Q: What does DFT-HSE06 give for yttrium aluminium monoclinic (Y<sub>4</sub>Al<sub>2</sub>O<sub>9</sub>)?
A: The theoretical E<sub>g</sub>^dir is 6.08 eV.

Q: What does HSE06+D3 give for AgGaSe<sub>2</sub> (silver selenogallate) [P-4m2]?
A: The theoretical E<sub>g</sub>^dir is 1.03 eV, the theoretical band gap in the presence of spin-orbit coupling is 0.93 eV, the density ρ is 5.83 g cm⁻³ and the energy above the lowest-energy combination of other phases is 33 meV per atom.
As measured, AgGaSe2 (I-42d) has a band gap of 1.8 eV and a band gap of 1.83 eV. As measured, AgGaSe2 (chalcopyrite, I-42d) has a density of 5.84 g/cm³ (X-ray).

Task: estimate the DFT-HSE06 result for RbAgHfTe<sub>3</sub> [P2<sub>1</sub>/m].
Answer: theoretical E<sub>g</sub>^dir 0.77 eV

Task: estimate the r2SCAN+rVV10 result for LuAl<sub>3</sub>C<sub>3</sub> [P6<sub>3</sub>/mmc].
Answer: theoretical E<sub>g</sub>^dir 1.46 eV

Task: estimate the DFT-HSE06 result for ordered Cd<sub>0.75</sub>Zn<sub>0.25</sub>Te [P-43m].
Answer: theoretical E<sub>g</sub>^dir 1.71 eV and theoretical band gap in the presence of spin-orbit coupling 1.41 eV

Q: What does DFT-HSE06 give for PbGeS<sub>2</sub> [Pmn2<sub>1</sub>]?
A: The theoretical E<sub>g</sub>^dir is 1.42 eV and the theoretical band gap in the presence of spin-orbit coupling is 1.13 eV.

Q: What does DFT-HSE06 give for LiNdGeO4 [Pbcn] (remark: 4f levels left out)?
A: The theoretical E<sub>g</sub>^dir is 6.10 eV and the theoretical band gap in the presence of spin-orbit coupling is 6.10 eV.

Q: What does DFT-HSE06 give for PoO<sub>2</sub> (polonium(IV) oxide) [Fm-3m]?
A: The theoretical E<sub>g</sub>^dir is 4.19 eV and the theoretical band gap in the presence of spin-orbit coupling is 1.88 eV.

Q: What does HSE06+D3 give for chalcopyrite ZnGeSb<sub>2</sub> [I-42d]?
A: The theoretical E<sub>g</sub>^dir is 0.79 eV, the theoretical band gap in the presence of spin-orbit coupling is 0.50 eV, the density ρ is 5.81 g cm⁻³ and the energy above the lowest-energy combination of other phases is 35 meV per atom.

Task: estimate the DFT-HSE06 result for Ag<sub>2</sub>BeSiS<sub>4</sub> [I-4].
Answer: theoretical E<sub>g</sub>^dir 3.53 eV, theoretical band gap in the presence of spin-orbit coupling 3.37 eV, density ρ 4.12 g cm⁻³ and energy above the lowest-energy combination of other phases 0 meV per atom

Q: What does DFT-HSE06 give for Na2In2GeSe6 [Cc]?
A: The theoretical E<sub>g</sub>^dir is 2.44 eV and the theoretical band gap in the presence of spin-orbit coupling is 2.34 eV.
When Na2In2GeSe6 (Cc) is measured, the optical gap is 2.47 eV (at an unstated temperature) and the band gap is 2.47 eV (powder, UV-vis-NIR diffuse reflectance).

Task: estimate the DFT-HSE06 result for Sr<sub>3</sub>ZnTa<sub>2</sub>O<sub>9</sub> (strontium zinc tantalate) [P-3m1].
Answer: theoretical E<sub>g</sub>^dir 5.29 eV and theoretical band gap in the presence of spin-orbit coupling 4.91 eV

Task: estimate the r2SCANh result for Mg6TiO8 [Fm-3m].
Answer: theoretical E<sub>g</sub>^dir 5.19 eV, density ρ 3.60 g cm⁻³ and energy above the lowest-energy combination of other phases 32 meV per atom

Task: estimate the DFT-HSE06 result for Ag2HgGeTe4 [I-4].
Answer: theoretical E<sub>g</sub>^dir 0.54 eV

Q: What does DFT-HSE06 give for hexagonal Bi<sub>2</sub>Ge<sub>2</sub>Te<sub>5</sub>?
A: The theoretical E<sub>g</sub>^dir is 0.91 eV.

Q: What does DFT-r2SCAN give for chalcopyrite magnesium germanium diarsenide?
A: The theoretical E<sub>g</sub>^dir is 1.18 eV and the theoretical band gap in the presence of spin-orbit coupling is 1.13 eV.